Computed values

rhombohedral Co$_3$Sn$_4$ (space group R$\bar{3}$m, No. 166) by DFT (PBEsol) => volume 18 Å³ per atom
orthorhombic sodium tetrafluoroaluminate (space group Cmcm, No. 63) by DFT (PBEsol) => volume 12 Å³ per atom [lab value: volume = 11.84 Å³/atom (diffraction)]
orthorhombic RuCoCu$_4$Au$_3$ (space group Imm2, No. 44) by DFT (PBEsol) => volume 14 Å³ per atom
monoclinic InGa$_2$TeSe$_2$ (space group Cm, No. 8) by r2SCAN+D3(BJ)-ATM => volume 28 Å³ per atom
cubic Sc$_2$Ni$_2$Se$_7$ (space group Fd$\bar{3}$m, No. 227) by DFT (PBEsol) => volume 20 Å³ per atom
tetragonal Ti$_4$PdS$_8$ (space group I$\bar{4}$m2, No. 119) by MACE-MPA-0 (machine-learned potential) => volume 20 Å³ per atom
tetragonal CoPdNi$_2$ (space group I$\bar{4}$m2, No. 119) by DFT (PBEsol) => volume 12 Å³ per atom
hexagonal CrRh$_2$ (space group P6$_3$/mmc, No. 194) by PET-OMat-S (machine-learned potential) => volume 13 Å³ per atom
FeCo3Pd2 (space group P3m1) by PET-OMat-S (machine-learned potential) => volume 13 Å³ per atom
CrPd3Au (space group C2/c) by DFT (PBEsol) (remark: not the ground state) => volume 15 Å³ per atom
Li2RuBr6 (space group P-31m) by r2SCAN+D3(BJ)-ATM => volume 25 Å³ per atom
orthorhombic Nb$_3$GaN (space group Cmcm, No. 63) by DFT (PBEsol) => volume 14 Å³ per atom
tetragonal LaNi$_2$GeSb (space group P4/nmm, No. 129) by DFT (PBEsol) => volume 18 Å³ per atom
rhombohedral Pt$_3$Zn$_2$ (space group R$\bar{3}$m, No. 166) by SevenNet-l3i5 (machine-learned potential) => volume 15 Å³ per atom
CaV2Ga4 (space group I4/mmm) by DFT (PBEsol) => volume 16 Å³ per atom
trigonal CsGaBiH (space group P3m1, No. 156) by r2SCAN meta-GGA => volume 30 Å³ per atom
orthorhombic PtCo$_2$Rh$_3$Al$_6$ (space group Cmmm, No. 65) by DFT (PBEsol) => volume 13 Å³ per atom
tetragonal PtCu$_3$ (space group I4/mmm, No. 139) by PET-OMat-S (machine-learned potential) => volume 13 Å³ per atom
orthorhombic Ba$_3$SrZr$_2$S$_4$Te$_4$ (space group Amm2, No. 38) by N12 => volume 30 Å³ per atom
triclinic MgCd$_3$HgSeTe$_4$ (space group P1, No. 1) by r2SCAN meta-GGA => volume 34 Å³ per atom
orthorhombic Mn$_3$Cr$_5$Co (space group Imm2, No. 44) by r2SCAN meta-GGA (remark: doubtful) => volume 13 Å³ per atom
orthorhombic BaZn$_2$Sb$_2$ (space group Pnma, No. 62) by r2SCAN meta-GGA => volume 28 Å³ per atom
Ag8Ge (space group I4/mmm) by PET-OMat-S (machine-learned potential) => volume 18 Å³ per atom
monoclinic PbCd$_3$Se$_4$ (space group Cm, No. 8) by PET-MAD-S 1.6 (machine-learned potential) => volume 29 Å³ per atom